## Ge4AsP3 (I4mm), at 3 GPa
MACE-MPA-0 (machine-learned potential) results
mean atomic volume: 19 Å^3/atom

## YLuAl2O6 (R-3)
DFT (PBEsol) results
mean atomic volume: 12 Å^3/atom

## Sn3C5 (P-43m)
vdW-DF-cx results
mean atomic volume: 13 Å^3/atom

## NiSe (Fm-3m)
SCAN+rVV10 results
mean atomic volume: 15 Å^3/atom
expt.: NiSe (P63/mmc): volume = 15.51 Å³/atom (diffraction)

## Al5As2Sb3 (I-4m2), +1% biaxial strain in the (001) plane
MS0 results
mean atomic volume: 27 Å^3/atom

## TiCu3 (Pm-3m)
r2SCAN meta-GGA results
mean atomic volume: 13 Å^3/atom

## BeZn3S4 (P-43m)
PET-OMat-S (machine-learned potential) results
mean atomic volume: 19 Å^3/atom

## AlSiO3 (P-31m)
rMS-RPBEl results
mean atomic volume: 12 Å^3/atom

## VNb (Fd-3m)
AM05 results
mean atomic volume: 15 Å^3/atom

## NaSrCaInBr6 (R3)
r2SCAN meta-GGA results
mean atomic volume: 35 Å^3/atom

## ScBiO3 (C2/m)
HSE06 hybrid DFT results
mean atomic volume: 14 Å^3/atom
expt.: ScBiO3 (C2): volume = 13.73 Å³/atom (diffraction)

## Ca2PbSb2 (Immm)
DFT-LDA results
mean atomic volume: 28 Å^3/atom

## Cs2ClBr (P4/mmm)
r2SCAN meta-GGA results
mean atomic volume: 46 Å^3/atom

## graphitic zinc(II) oxide
r²SCAN+SOC results
mean atomic volume: 11 Å^3/atom
expt.: ZnO (P63mc): volume = 11.90 Å³/atom (293 K, diffraction)

## CaCo2SiP (I4mm)
HISS results
mean atomic volume: 14 Å^3/atom

## Ti3S3Se2Te (P3m1)
DFT-LDA results
mean atomic volume: 20 Å^3/atom

## ScZr3N (Pm-3m)
HSE06 hybrid DFT results
mean atomic volume: 19 Å^3/atom

## TaSiC2 (P6_3mc)
PET-OMAD-S (machine-learned potential) results
mean atomic volume: 12 Å^3/atom

## RuAsSe (P2_1/c)
PET-OMat-S (machine-learned potential) results
mean atomic volume: 18 Å^3/atom

## HgZn3Se2Te2 (R3m), +2% axial strain in the [1-100] direction
CAM-B3LYP+SOC results
mean atomic volume: 28 Å^3/atom

## Ba4PTe2I (I4/mmm)
PET-OMAD-S (machine-learned potential) results
mean atomic volume: 41 Å^3/atom

## LaOsSi3 (I4mm), ε_biax = -1% in the (001) plane
SCAN results
mean atomic volume: 18 Å^3/atom

## AuCuAl2Se4 (I-4)
rev-vdW-DF2 results
mean atomic volume: 23 Å^3/atom

## Ag2Au (Cmcm)
DFT (PBEsol) results
mean atomic volume: 17 Å^3/atom

## WMoS2Se2 (P-6m2)
HSE06+D3(BJ) results
mean atomic volume: 18 Å^3/atom

## Mg2Sc2Cu (I4/mmm), -1% axial strain in the [100] direction
r2SCAN meta-GGA results
mean atomic volume: 21 Å^3/atom

## NaAgTe (F-43m)
r2SCAN meta-GGA results
mean atomic volume: 27 Å^3/atom

## indium orthoniobate (InNbO4) (Cmmm)
r2SCAN meta-GGA results
mean atomic volume: 12 Å^3/atom
expt.: InNbO4 (P2/c): volume = 11.96 Å³/atom (diffraction)

## RbTaSCl4 (C2), -2% biaxial strain in the (010) plane
r2SCAN meta-GGA results
mean atomic volume: 28 Å^3/atom

## Ga2AlN3 (P3m1), -1.5% uniaxial strain along [0001]
r2SCAN meta-GGA results
mean atomic volume: 11 Å^3/atom

## lead(II) telluride (PbTe) (P6_3/mmc)
LAK results
mean atomic volume: 38 Å^3/atom
expt.: PbTe (Fm-3m): volume = 33.73 Å³/atom (diffraction)

## TiPt2S3Se3 (Cm), -2.25% biaxial strain in the (001) plane
rVV10 results
mean atomic volume: 21 Å^3/atom